DFT results

## Co3Cu5 (P4/mmm)
GGA-PBEsol results
remark: the magnetic order is undecided
largest atom-resolved magnetic moment: 1.63 μB
saturation magnetisation μ_0M_s: 0.63 T
magnitude of the spin polarization at the Fermi level: 62 %
E(lowest non-FM order) − E(FM): 0.0 meV per magnetic atom

## orthorhombic ClO2F(101) slab (P212121)
r²SCAN results
surface energy: 0.04 J m-2

## tetragonal Fr4MnCl6 (P4/m)
r2SCAN+U+rVV10 results
largest atom-resolved magnetic moment: 4.38 μB
saturation magnetisation μ_0M_s: 0.00 T
E(lowest non-FM order) − E(FM): -19 meV per magnetic atom

## trigonal NiMnS2 (P-3m1)
r2SCAN+rVV10 results
net spin moment: 0.75 μB/atom

## orthorhombic Ag4Se (Pmn21)
r2SCAN+rVV10 results
density: 9.28 g/cm3
decomposition energy ΔEd (compound minus competing phases): 14 meV/atom
cohesive energy Ec: 3.14 eV/atom
N(EF): 0.15 per eV per atom

## SbO(BF4) (P21)
r2SCAN+rVV10 results
shear modulus: 4 GPa
Young's modulus: 10 GPa

## orthorhombic YSn2 (Cmcm)
r²SCAN results
shear modulus: 40 GPa
Young's modulus: 100 GPa

## monoclinic Sc2PdGe (P21/m)
r²SCAN results
shear modulus: 53 GPa
Young's modulus: 136 GPa

## Sr2Mn2O5 (Pbam)
r2SCAN+U results
density: 5.35 g/cm3
decomposition energy ΔEd (compound minus competing phases): -20 meV/atom

## rhombohedral Fe3GaRh2O9 (R-3c)
r2SCAN+U results
mean atomic volume: 10.7 Å^3/atom

## monoclinic LiMnMoO4F (Cc)
r²SCAN results
largest atom-resolved magnetic moment: 4.09 μB
saturation magnetisation μ_0M_s: 0.00 T
E(lowest non-FM order) − E(FM): -36 meV per magnetic atom

## monoclinic GeO2 (P21/c)
HSE results
computed E_gap: 4.15 eV
expt.: GeO2 (rutile, P42/mnm): band gap = 4.68 eV (10 K, optical absorption)

## monoclinic ZnAl2S4 (Cm)
r²SCAN results
net spin moment: 0.00 μB/atom

## AlRhZrO5 (Pc)
r²SCAN results
density: 6.19 g/cm3
cohesive energy Ec: 6.29 eV/atom

## CoSnO4 (Pnma)
r2SCAN+U+rVV10 results
remark: the magnetic order is undecided
net spin moment: 0.17 μB/atom

## monoclinic GeW2O7 (C2)
r2SCAN+U+rVV10 results
formation energy: -2.02 eV/atom

## RhZn3As3 (P1)
r2SCAN+rVV10 results
formation energy: -0.27 eV/atom

## YCo4Al8 (I4/mmm)
r²SCAN results
mean atomic volume: 14.2 Å^3/atom

## rutile SnO2
r2SCAN+rVV10 results
computed lowest direct bandgap: 1.82 eV
expt.: band gap = 3.6 eV (tetragonal)

## Li2YbGeTe4 (I-42m)
r2SCAN+rVV10 results
formation energy: -0.86 eV/atom

## orthorhombic BaZn4O5 (Cmc21)
r²SCAN results
density: 5.81 g/cm3
decomposition energy ΔEd (compound minus competing phases): 55 meV/atom
cohesive energy Ec: 4.04 eV/atom

## Ca3N2 (Pn-3m)
r2SCANh results
computed E_gap: 2.23 eV
expt.: Ca3N2 (α, anti-bixbyite, Ia-3): band gap = 1.55 eV

## Pd2In3 (P-3m1)
r²SCAN results
mean atomic volume: 20.0 Å^3/atom

## orthorhombic MnCoNiAl (Pmmm)
r²SCAN results
net spin moment: 1.24 μB/atom
expt.: MnCoNiAl (alloy, Pm-3m): saturation moment per atom = 1.17 μB (0 K, VSM at 1.5 T)